Simulation summary

| Compound | Symmetry | System | Theory | Result | expt. |
|---|---|---|---|---|---|
| FeNiAl2 | #123 | - | SevenNet-0 (machine-learned potential) | volume 11.9 Å³/atom | - |
| NiRu7 | #187 | -1.5% (10-10) biaxial strain | GFN1-xTB (tight binding) | volume 13.6 Å³/atom | - |
| Au2NiIn | I4/mmm | - | DFT-PBEsol | lowest optical phonon at the zone centre (negative if imaginary) 69.99 cm⁻¹ | - |
| NaInO2 | #166 | uniaxially strained by -1.6% along [1-100] | r2SCAN0 | calculated band gap 4.73 eV | unstrained NaInO2 (R-3m): band gap 3.9 eV (powder) |
| Hf2Ag2ZnF14 | C2/m | at 5 GPa | DFT-PBEsol | electron effective mass 1.50 m_e | - |
| C11b NbSi2 | - | - | HSE03 | calculated band gap 0.00 eV | NbSi2 (phase not stated): band gap 0 eV (metallic, no gap) |
| Y2Cu2S5 | #84 | - | DFT-HSE06 | volume 20.1 Å³/atom | - |
| PuPd3C | #221 | - | DFT-HSE06 | calculated band gap 0.00 eV | - |
| monoclinic Ba2BiTaO6 | - | +1.5% (010) biaxial strain | DFT (LDA) | calculated smallest direct gap 2.413 eV | Ba2BiTaO6 (R-3): band gap 3.2 eV (film, 40 nm, optical absorption) |
| Nb5B6 | #65 | uniaxially strained by +0.5% along [010] | DFT-PBEsol | volume 10.6 Å³/atom | - |
| Pb5CdSn2S8 | #8 | - | DFT-r2SCAN | density 6.646 g/cm³; mean distance to the nearest neighbour 2.773 Å; lattice constant a 27.11 Å; lattice constant b 4.164 Å; lattice constant c 7.297 Å; β of the conventional cell 94.96 ° | - |
| CTi2 | #164 | lattice fixed to that of CV2 | r2SCAN+SOC | density of states within about 0.2 eV of the Fermi level 0.542 states/eV per atom | - |
| CsRbReO4 | #82 | - | DFT-PBEsol | formation energy -1.70 eV/atom | - |
| Nb2RuTi3 | P63/mmc | - | DFT-r2SCAN | lowest optical phonon at the zone centre (negative if imaginary) 121.5 cm⁻¹ | - |
| KO | Cmce | +0.75% uniaxial strain along [100] | DFT-r2SCAN | volume 18.9 Å³/atom | unstrained KO (Cmce): volume 19.10 Å³/atom (diffraction) |
| Nb2Ta5 | #166 | - | DFT (LDA) | density of states within about 0.2 eV of the Fermi level 1.381 states/eV per atom | - |